Computed values

Task: estimate the HSE12s result for a (010)-oriented surface of Bi3AsSe3 (space group P21/m) (film thickness 4.2 Å).
Answer: calculated band gap 1.27 eV

Task: estimate the PBEsol result for a (001) film of Ir2Ni (approximately 12 Å thick, {110} in cubic notation, with copper replacing the outermost iridium).
Answer: calculated band gap 0.00 eV

Q: What does HSE06 give for a (100) film of Hf2TaSi2 (about 14 Å thick, orientation given in the ordered crystal's axes, with titanium in place of the outermost hafnium)?
A: The calculated band gap is 0.00 eV.

Q: What does HSE12 give for a (101)-oriented surface of Nb4AlB (space group P4/mcc) (film thickness 5.8 Å)?
A: The calculated band gap is 0.00 eV.

Task: estimate the HSE06 result for a (001)-oriented surface of BaCuSi (space group P213) (film thickness 9.8 Å).
Answer: calculated band gap 0.00 eV

Task: estimate the PBEsol result for a (101)-oriented surface of Zr4ZnGa (space group P4/mcc) (film thickness 4.1 Å).
Answer: calculated band gap 0.00 eV

Task: estimate the HSEsol result for a (110)-oriented surface of Ni3Te2Se4 (space group C2/m) (film thickness 14.4 Å).
Answer: calculated band gap 0.00 eV

Task: estimate the PBEsol result for a (110)-oriented surface of CsCl-type CaPd (space group Pm-3m) (film thickness 9.8 Å).
Answer: calculated band gap 0.00 eV

Task: estimate the PBEsol result for a (001) film of PtCu2 (about 11 Å thick, with Ni for the outermost Cu).
Answer: calculated band gap 0.00 eV

Task: estimate the HSE06 result for a (110) film of Pd4AuCu (ca. 12 Å thick, outermost gold exchanged for lithium).
Answer: calculated band gap 0.00 eV

Task: estimate the HSE06 result for Sc2HfO5 (space group Cmcm).
Answer: calculated band gap 6.56 eV

Q: What does HSE06 give for Sn5S6 (space group C2/m)?
A: The calculated band gap is 0.72 eV.

Q: What does HSE06 give for a (001)-oriented surface of YbNi4As2 (space group P42/mnm) (film thickness 3.7 Å)?
A: The calculated band gap is 0.00 eV.
When bulk YbNi4As2 (P42/mnm) is measured, the band gap is 0 eV (a metal, no gap).

Task: estimate the r2SCAN result for a (110) film of LaYInGa (about 8 Å thick, with Pb for the outermost In).
Answer: calculated band gap 0.00 eV

Task: estimate the HSE06 result for a (110)-oriented surface of ScZrRuGa (space group P4mm) (film thickness 9.2 Å).
Answer: calculated band gap 0.00 eV

Q: What does HSE06 give for a (10-10)-oriented surface of Y3NiZn2Al3 (space group P-62m) (film thickness 6.0 Å)?
A: The calculated band gap is 0.00 eV.

Task: estimate the PBEsol result for a (010)-oriented surface of La2PdCu (space group Amm2) (film thickness 7.9 Å).
Answer: calculated band gap 0.00 eV

Q: What does r2SCAN+D3(BJ)-ATM give for a (110)-oriented surface of Rb2OsF6 (space group Fm-3m) (film thickness 12.2 Å)?
A: The calculated band gap is 0.34 eV.

Task: estimate the HSE06 result for a (10-10)-oriented surface of Rh2Al3 (space group P-3m1) (film thickness 10.8 Å).
Answer: calculated band gap 0.00 eV

Task: estimate the r2SCAN+SOC result for a (110)-oriented surface of MgRuRhSi (space group F-43m) (film thickness 10.5 Å).
Answer: calculated band gap 0.00 eV

Q: What does PBEsol give for the (010) surface of Ru2Co3Ni2 (space group Cm) (7.1 Å film)?
A: The calculated band gap is 0.00 eV.

Q: What does HSE03 give for a (11-20)-oriented surface of ZrAuGa (space group P63mc) (film thickness 6.5 Å)?
A: The calculated band gap is 0.00 eV.

Q: What does HSE06+D3 give for a sheet of ZrF4 (space group Ccce) (N = 2 layers)?
A: The calculated band gap is 7.92 eV.

Task: estimate the r2SCAN result for GaNbO4 (space group I41md).
Answer: calculated band gap 2.38 eV

Task: estimate the HSE06 result for NaPoSeS (space group F222).
Answer: calculated band gap 0.00 eV

Q: What does HSE06+D3(BJ) give for Sb2AsTeSe (space group C2/m)?
A: The calculated band gap is 0.00 eV.

Task: estimate the rev-vdW-DF2 result for ordered Zr0.5Ti0.5NbI6 (space group C2/m).
Answer: calculated band gap 0.00 eV

Q: What does PBEsol give for a (110)-oriented surface of ScAuAgGa (space group F-43m) (film thickness 6.9 Å)?
A: The calculated band gap is 0.00 eV.

Task: estimate the optB86b-vdW result for HfZrSn2Se8 (space group P-1).
Answer: calculated band gap 0.00 eV

Q: What does HSE06 give for the (101) surface of Cs2RuO2Cl4 (space group I4/mmm) (11.6 Å film)?
A: The calculated band gap is 3.24 eV.

Q: What does vdW-DF3-opt1 give for a (010) film of GaAl2N3 (approximately 14 Å thick, {110} in cubic notation)?
A: The calculated band gap is 2.42 eV.

Q: What does WC give for Cr6AlGe (space group Pm-3)?
A: The calculated band gap is 0.00 eV.